When Li2Bi2O2SSe (space group P4mm) is calculated with SevenNet-l3i5+D3(BJ) (machine-learned potential), the bulk modulus is 73 GPa. We ran PBEsol on Ru₃Ir (space group P3m1) (ε_biax = -2.4% in the (0001) plane) and found that its D(E) averaged from about 0.4 eV below to about 0.4 eV above EF is 0.799 states/eV per atom, its strain energy per atom is 41.75 meV atom⁻¹ and its mean biaxial stress (tension positive) is -21.32 GPa. We ran r²SCAN on Sn9Si7 (space group P3m1) (at 4 GPa) and found that its relative volume change is -6.014 %. We ran HSE06+D3 on SiP₂O₆F₂ (space group P3̄) (ε_biax = -1.5% in the (0001) plane) (remark: doubtful) and found that its reciprocal of the direction-averaged inverse hole effective mass is 2.713 m_0. When AuIF₆ (space group Immm) is calculated with WC (remark: doubtful: it includes the strain energy of another functional's geometry), the ΔEf is -1.21 eV/atom. When SrAg₂AuGa₄ (space group I4/mmm) is calculated with r²SCAN, the D(E) averaged from about 0.4 eV below to about 0.4 eV above EF is 0.385 states/eV per atom. We ran PET-MAD-S 1.6 (machine-learned potential) on Al6N3As2P (space group Cm) and found that its volume is 15.3 Å³ per atom. When Cs₄KCuO₂Te (space group P4/mmm) is calculated with SevenNet-l3i5 (machine-learned potential), the Hill-averaged shear modulus GH is 7.10 GPa, the Young's modulus (Voigt–Reuss–Hill average) is 18.70 GPa, the C11 is 30.56 GPa, the C12 is 8.23 GPa, the C13 is 10.01 GPa and the C33 is 35.83 GPa. We ran HSE06 on BaCoO₂ (space group Cmme) and found that its largest single-site spin moment (m_max) is 2.608 μB. When Ga₃Se₂S (space group P3m1) (ε_biax = +0.75% in the (0001) plane) is calculated with HSE06+D3 (remark: doubtful: the cell may not be fully relaxed), the cell parameter along the c axis is 23.86 angstrom, the ρ is 4.609 g/cm^3 and the out-of-plane strain ε⊥ for the (0001) orientation is -1.618 %. When β-InSe (space group P63/mmc) (+1% uniaxial strain along [0001]) is calculated with r²SCAN+D3(BJ), the strain energy per atom is 0.270 meV atom⁻¹ and the σ (uniaxial, tension positive) is 0.282 GPa. When In₅AlSb₃As₃ (space group P3m1) is calculated with MACE-MPA-0 (machine-learned potential), the ΔEf is -0.17 eV/atom. We ran r²SCAN-L on C54 TiGe₂ (uniaxially strained by +3% along [100], zero transverse strain) and found that its D(E) averaged from about 0.2 eV below to about 0.2 eV above EF is 0.366 states/eV per atom. We ran PBEsol on Mo₇Ni₃ (space group C2/m) (lattice parameters set to Fe₇Ni₃ values) and found that its D(E) averaged from about 0.2 eV below to about 0.2 eV above EF is 0.594 states/eV per atom. When Li₃GaN₂ (space group Ia3̄) (ε_biax = -2% in the (110) plane) is calculated with r²SCAN+D3(BJ), the reciprocal of the direction-averaged inverse hole effective mass is 0.746 m_0. We ran r²SCAN on Ge₄P₅N₃ (space group R3) and found that its volume is 14.1 Å³ per atom. We ran HSE06 on MgCu2SiSSe3 (space group Cm) (Cm order with 50% unlike pairs) and found that its ρ is 4.338 g/cm^3, its average distance from each atom to its closest neighbor is 2.288 angstrom, its a-axis lattice constant is 11.03 angstrom, its cell length b is 7.937 angstrom, its cell parameter along the c axis is 7.844 angstrom and its β (conventional cell) is 90.48 deg. We ran PBEsol on EuPdRuGe2 (space group I-4m2) and found that its largest single-site spin moment (m_max) is 6.485 μB. Experimentally, unstrained CH3N3O2S (P-1) has a volume of 11.45 Å³/atom (120 K, diffraction). We ran r²SCAN+D3(BJ) on CH₃N₃O₂S (space group P1̄) (uniaxial strain ∥ [001]: +3%) and found that its volume is 11.1 Å³ per atom. We ran rev-vdW-DF2 on SbSe₂ (space group Pa3̄) and found that its volume is 27.1 Å³ per atom. When NiCu4Ag2In2 (space group C2/m) is calculated with r²SCAN, the D(E) averaged from about 0.2 eV below to about 0.2 eV above EF is 0.349 states/eV per atom. When HfZrTi₂Pd₄Cu₄Ga₄ (space group I4̄2m) (at a pressure of 5 GPa) is calculated with r²SCAN, the a-axis lattice constant is 6.048 angstrom, the cell parameter along the c axis is 12.64 angstrom, the ρ is 9.515 g/cm^3, the average distance from each atom to its closest neighbor is 2.625 angstrom, the min. Hf–1NN distance is 2.686 angstrom and the distance from Hf to its farthest first-shell neighbor is 3.182 angstrom. We ran r²SCAN-L on Ru₂Al₃ (space group I4/mmm) (uniaxial strain ∥ [100]: -1.5%) and found that its volume is 13.5 Å³ per atom. We ran PBEsol on CuAgGeS₃ (space group Cm) and found that its ΔEf is -0.29 eV/atom. When Mo₃Ag₄Cu (space group P2/m) is calculated with MS1, the D(E) averaged from about 0.2 eV below to about 0.2 eV above EF is 0.747 states/eV per atom. In the lab, CdAs2 (tetragonal, I4122) shows a density of 5.64 g/cm³. We ran HSE06 on CdAs2 (space group Pna21) and found that its ρ is 5.272 g/cm^3, its average distance from each atom to its closest neighbor is 2.483 angstrom, its a-axis lattice constant is 10.38 angstrom, its cell length b is 5.704 angstrom, its cell parameter along the c axis is 5.579 angstrom and its ⟨dNN⟩ (Cd site, 4-fold coordination) is 2.678 angstrom. We ran SevenNet-0 (machine-learned potential) on Sr₅Bi₂OTe (space group P4/mmm) (lattice parameters set to Sr₅Bi₂OSe values) and found that its C11 is 73.65 GPa, its C12 is 31.84 GPa, its C13 is 22.67 GPa, its C33 is 63.36 GPa and its C44 is -1.55 GPa. We ran r²SCAN on Nb2Co (space group P-3m1) and found that its D(E) averaged from about 0.2 eV below to about 0.2 eV above EF is 0.743 states/eV per atom, its spin polarisation near the Fermi level is 30.01 % and its largest single-site spin moment (m_max) is 1.495 μB. We ran r²SCAN0 on GeSi₂ (space group P3̄m1) (ε_biax = +1.2% in the (0001) plane) and found that its calculated direct band gap is 1.822 eV. We ran r²SCAN+SOC on Zr₃W₃Ir₂ (space group Pmm2) and found that its D(E) averaged from about 0.2 eV below to about 0.2 eV above EF is 0.628 states/eV per atom. We ran HSE06 on Cu2Cr3TaS8 (space group R-3m) (remark: not the ground state) and found that its volume is 17.8 Å³ per atom. We ran PET-OMat-S (machine-learned potential) on MgMoF₆ (space group P6₃/mmc) and found that its lowest optical phonon frequency at Γ (imaginary shown as negative) is -251.2 cm^-1.